Simulation summary

formula & space group & system & method & remark & bulk modulus B [GPa] & experiment \\
\hline
In2ScAlN4 & I-42m & - & PET-MAD-S 1.6 (machine-learned potential) & - & 153 & - \\
SnPb5Si2 & P3m1 & - & PBE & - & 31 & - \\
Mg3GaAs & Pm-3m & - & r2SCAN & - & 43 & - \\
FeS & Fm-3m & - & PET-OMat-S (machine-learned potential) & not the ground state & 82 & FeS (P-62c): bulk modulus = 73 GPa (300 K, compression data) \\
fluorite-type LuH2 & - & - & PBE & - & 92 & - \\
zinc-blende SnC & F-43m & - & PET-OMAD-S (machine-learned potential) & - & 128 & - \\
CoCuSi2 & Pmn21 & - & PET-OMat-S (machine-learned potential) & doubtful: it relaxed to a cell whose proportions differ from the given one's by over 8% & 140 & - \\
PdNiTe4 & P2/m & - & vdW-DF-C09 & - & 70 & - \\
zinc-blende Si0.5Ge0.5 & - & - & PBE & - & 74 & - \\
LiNbO3-type MgSiO3 & - & - & PBE & - & 214 & MgSiO3 (perovskite, Pnma): bulk modulus = 266 GPa (300 K) \\
Ag2SeS & R-3m & - & PET-OMat-S (machine-learned potential) & - & 80 & - \\
IrCuAl6 & P-6m2 & - & PET-OMat-S (machine-learned potential) & - & 115 & - \\
Al3P2Sb & P3m1 & - & PET-OMAD-S (machine-learned potential) & - & 69 & - \\
W2MoSi6 & Fmmm & - & PET-OMAD-S (machine-learned potential) & - & 211 & - \\
Cu2GaScO4 & P-3m1 & on the lattice of Cu2GaAlO4 & PBEsol & - & 241 & - \\
SnGe2SiO8 & Cmm2 & - & PET-MAD-S 1.6 (machine-learned potential) & - & 243 & - \\
ordered Cd0.5Zn0.5Te & I-42d & - & Stillinger-Weber (force field) & - & 48 & - \\
bcc Fe & - & - & r2SCAN & doubtful & 175 & bulk modulus = 172 GPa (bcc) \\
Cd2MgSeTe2 & P3m1 & - & PBE & - & 38 & - \\
AuCuCoSn & P3m1 & - & PET-OMat-S (machine-learned potential) & - & 98 & - \\
RuAl2 & I4/mmm & - & MACE-MPA-0 (machine-learned potential) & - & 175 & - \\
Al4SnO8 & C2/m & - & PBEsol & - & 168 & - \\
Fe2Co2PtNi & Amm2 & - & EAM (force field) & - & 199 & - \\
YPb3 & Pm-3m & - & optB88-vdW & - & 52 & - \\